DFT results

RbK2BN2 (I4/mmm, #139) by DFT-HSE06 -> calculated band-gap energy 2.53 eV
Zr4MoAl3 (P4/mmm) by DFT-r2SCAN -> calculated band-gap energy 0.00 eV
iridium aluminum silicide IrAl6Si2 (P-62m, #189) by DFT-r2SCAN -> calculated band-gap energy 0.00 eV
C18H16BrNO2 (P-1, #2) by r2SCAN+rVV10 -> calculated band-gap energy 3.05 eV
bismuth titanium niobium oxide BiTiNbO6 (P-31c, #163) by DFT-HSE06 -> calculated band-gap energy 2.79 eV
Mg3TeO6 (P21/c) by DFT-HSE06 -> calculated band-gap energy 5.12 eV
barium lead oxide BaPb3O4 (P-62c, #190) by DFT-HSE06 -> calculated band-gap energy 2.92 eV
Cu3TaSe3S (R3m, #160) by DFT-HSE06 -> calculated band-gap energy 2.51 eV
CaTeF6 (C2/m) by DFT-HSE06 -> calculated band-gap energy 5.75 eV
NaCl-type CsI by GW (G₀W₀@r2SCAN) -> calculated band-gap energy 6.51 eV; vs observed: CsI (Pm-3m): band gap 6.2 eV
CaMn2Bi2 (P21/m) by DFT-HSE06 -> calculated band-gap energy 0.36 eV
scandium telluride Sc5Te2 (Cmcm, #63) by DFT-r2SCAN -> calculated band-gap energy 0.00 eV
strontium indium aluminum germanide SrInAlGe2 (P3m1, #156) by DFT-HSE06 -> calculated band-gap energy 0.00 eV
In2Sn2Te5 (C2/m) by DFT-HSE06 -> calculated band-gap energy 0.33 eV
strontium gadolinium cobalt oxide SrGdCoO4 (I4mm, #107) by DFT-HSE06 -> calculated band-gap energy 3.15 eV
Ba3Sc2ZrO9 (P-3m1) by DFT-HSE06 -> calculated band-gap energy 0.00 eV
zirconium arsenide Zr2As (I4/mmm, #139) by DFT-r2SCAN -> calculated band-gap energy 0.00 eV
cadmium zinc oxide Cd5ZnO6 (C2/m, #12) by DFT-HSE06 -> calculated band-gap energy 1.02 eV; vs observed: Cd5ZnO6 (alloy, Fm-3m): band gap 1.09 eV (film, ARPES)
rubidium potassium bromide RbK5Br6 (C2/m, #12) by DFT-HSE06 -> calculated band-gap energy 5.64 eV
cesium sodium iron fluoride Cs2NaFeF6 (Fm-3m, #225) by DFT-HSE06 -> calculated band-gap energy 5.31 eV
silver lead copper bromide Ag2PbCuBr6 (P1, #1) by DFT-HSE06 -> calculated band-gap energy 0.45 eV
calcium uranium sulfide Ca2US4 (Pbam, #55) by DFT-HSE06 -> calculated band-gap energy 2.43 eV
Ca3SbP (Pnma) by r2SCAN+rVV10 -> calculated band-gap energy 1.47 eV
calcium aluminum nitride Ca3Al2N4 (Pnnm, #58) by DFT-HSE06 -> calculated band-gap energy 2.85 eV